First-principles data

## CuSr2N2 [I4/mmm, tetragonal]
PET-MAD-S 1.6 (machine-learned potential) results
remark: without LO-TO splitting
highest optical phonon frequency at Γ: 667 cm^-1

## Ge2STe [Cm, monoclinic], +1% biaxial strain in the (100) plane
SevenNet-l3i5 (machine-learned potential) results
remark: doubtful: it relaxed to a cell whose proportions differ from the given one's by over 8%; without LO-TO splitting
highest optical phonon frequency at Γ: 211 cm^-1

## CdSbO2F [P21/m, monoclinic], +0.5% biaxial strain in the (100) plane
r²SCAN+D3(BJ) results
remark: without LO-TO splitting
highest optical phonon frequency at Γ: 672 cm^-1

## Mg2BrI3 [Pm, monoclinic], +1.5% uniaxial strain along [010]
MACE-MPA-0+D3(BJ) (machine-learned potential) results
remark: without LO-TO splitting
highest optical phonon frequency at Γ: 272 cm^-1

## Ti2Ni [I4/mcm], on the lattice of Hf2Ni
HSE12s results
remark: without LO-TO splitting
highest optical phonon frequency at Γ: 196 cm^-1

## Pb3SnO6 [R-3], at 6 GPa
PBEsol0 results
remark: without LO-TO splitting
highest optical phonon frequency at Γ: 768 cm^-1

## CdBe4S5 [I-4m2, tetragonal]
r2SCAN meta-GGA results
remark: without LO-TO splitting
highest optical phonon frequency at Γ: 635 cm^-1

## Lu3LaO6 [R3, rhombohedral]
r2SCAN meta-GGA results
remark: without LO-TO splitting
highest optical phonon frequency at Γ: 620 cm^-1

## CoB [Pnma], +1.5% shear strain between [001] and [010]
MACE-MPA-0 (machine-learned potential) results
remark: without LO-TO splitting
highest optical phonon frequency at Γ: 662 cm^-1

## BaCu2Si [R-3m]
HSE06 hybrid DFT results
remark: without LO-TO splitting
highest optical phonon frequency at Γ: 289 cm^-1

## HgNiYGe2 [I-4m2, tetragonal]
HSE06 hybrid DFT results
remark: without LO-TO splitting
highest optical phonon frequency at Γ: 283 cm^-1

## TiLa2MgO6 [C2/m, monoclinic]
r2SCAN meta-GGA results
remark: without LO-TO splitting
highest optical phonon frequency at Γ: 727 cm^-1
expt.: TiLa2MgO6 (P21/c): highest zone-centre phonon 722.2 cm⁻¹ (powder, Raman)

## half-Heusler CuMgBi [F-43m], at 3 GPa
DFT (PBEsol) results
remark: without LO-TO splitting
highest optical phonon frequency at Γ: 213 cm^-1

## Al2NP [Pmc21]
PET-MAD-S 1.6+D3(BJ) (machine-learned potential) results
remark: without LO-TO splitting
highest optical phonon frequency at Γ: 669 cm^-1

## LuPd2Ag [P4/mmm]
DFT (PBEsol) results
remark: without LO-TO splitting
highest optical phonon frequency at Γ: 180 cm^-1

## SbAlSe3 [R3m, rhombohedral]
MACE-MPA-0+D3(BJ) (machine-learned potential) results
remark: without LO-TO splitting
highest optical phonon frequency at Γ: 304 cm^-1

## SiC [Imm2]
PET-MAD-S 1.6 (machine-learned potential) results
remark: without LO-TO splitting
highest optical phonon frequency at Γ: 878 cm^-1
expt.: SiC (3C (zinc blende), F-43m): highest zone-centre phonon 797.5 cm⁻¹ (292 K, FTIR reflectance)

## InGa4BAs6 [P3m1]
PET-MAD-S 1.6+D3(BJ) (machine-learned potential) results
remark: without LO-TO splitting
highest optical phonon frequency at Γ: 628 cm^-1

## fluorite calcium fluoride, started as Immm
DFT (PBEsol) results
remark: without LO-TO splitting
highest optical phonon frequency at Γ: 319 cm^-1
expt.: highest zone-centre phonon 323 cm⁻¹ (fluorite, single crystal, 300 K, Raman spectroscopy)

## Sn2AgIn2 [P3m1, trigonal]
DFT (PBEsol) results
remark: without LO-TO splitting
highest optical phonon frequency at Γ: 138 cm^-1

## Na2RbCs3P2 [P3m1, trigonal]
PET-OMAD-S (machine-learned potential) results
remark: without LO-TO splitting
highest optical phonon frequency at Γ: 173 cm^-1

## rubidium dibromoiodide (RbIBr2) [P63/mmc, hexagonal]
DFT (PBEsol) results
remark: without LO-TO splitting
highest optical phonon frequency at Γ: 207 cm^-1

## MoV2O8 [Cmm2, orthorhombic], +2% uniaxial strain along [100]
r2SCAN meta-GGA results
remark: without LO-TO splitting
highest optical phonon frequency at Γ: 1001 cm^-1

## InLaTe2 [R3m, rhombohedral]
DFT (PBEsol) results
remark: without LO-TO splitting
highest optical phonon frequency at Γ: 132 cm^-1